Calculated properties

[r2SCAN] MgWO₄ (space group #141): mean atomic volume = 12.7 Å³/atom; vs experimental value: MgWO4 (P2/c): volume = 10.98 Å³/atom (diffraction)